Crystal & Space group & experiment & Functional & Remark & Mean atomic volume [A^3/atom] \\
\hline
Ca$_{2}$SeS & P4/mmm & - & DFT (r2SCAN) & - & 24.7 \\
MnCu & R$\bar{3}$m & - & PET-OMat-S (machine-learned potential) & not the ground state & 12.1 \\
Ga$_{4}$Al$_{2}$As$_{5}$P & P1 & - & GFN1-xTB (tight binding) & - & 22.9 \\
HfTiV2O8 & C222 & - & MACE-MPA-0 (machine-learned potential) & - & 12.3 \\
LiAgF4 & P21/c & - & PET-MAD-S 1.6 (machine-learned potential) & - & 13.0 \\
SnOS & P2$_{1}$3 & - & DFT (PBEsol) & - & 15.7 \\
NiZnAl$_{4}$ & I422 & - & DFT (PBEsol) & - & 14.6 \\
Ta$_{2}$W$_{4}$CN$_{5}$ & Cm & - & DFT (r2SCAN) & - & 10.5 \\
CoRuGeSi & P4mm & - & DFT (PBEsol) & - & 12.7 \\
CoCuSn2 & P-3m1 & - & DFT (PBEsol) & - & 17.2 \\
Pb$_{2}$HfTiO$_{6}$ & I4/m & - & DFT (PBE) & - & 13.4 \\
W$_{2}$MoTaN$_{4}$ & P3m1 & - & SevenNet-0 (machine-learned potential) & - & 10.6 \\
In$_{2}$AsSb & P3m1 & - & CHGNet 0.3.0 (machine-learned potential) & - & 32.7 \\
FeCo & Pm$\bar{3}$m & volume 11.66 Å³/atom (diffraction) & DFT (PBEsol) & - & 10.9 \\
BaPbNb$_{2}$O$_{6}$ & P4/mmm & - & SevenNet-0 (machine-learned potential) & - & 14.1 \\
CdCl$_{2}$ & R$\bar{3}$m & volume 24.94 Å³/atom (diffraction) & MACE-MPA-0+D3(BJ) (machine-learned potential) & - & 24.7 \\
BaAgAs & P6$_{3}$/mmc & volume 27.32 Å³/atom (diffraction) & PET-OMAD-S (machine-learned potential) & - & 26.9 \\
CdO & Fm$\bar{3}$m & volume 12.95 Å³/atom (diffraction) & DFT (PBEsol) & - & 13.0 \\
Zn3WN4 & Pmn21 & - & rev-vdW-DF2 & - & 12.5 \\
K$_{2}$Au$_{8}$SnGe$_{3}$ & Fmm2 & - & PET-OMAD-S (machine-learned potential) & - & 21.6 \\
Sn$_{3}$CGe$_{2}$ & P3m1 & - & PET-OMat-S (machine-learned potential) & - & 25.3 \\
CuPdSn$_{8}$ & C222 & - & DFT (PBEsol) & - & 23.4 \\
NaAlGe & P4/nmm & volume 21.46 Å³/atom (diffraction) & DFT (PBE) & - & 22.1 \\
Sn3GeSSe7 & Pm & - & SevenNet-0+D3(BJ) (machine-learned potential) & - & 24.4 \\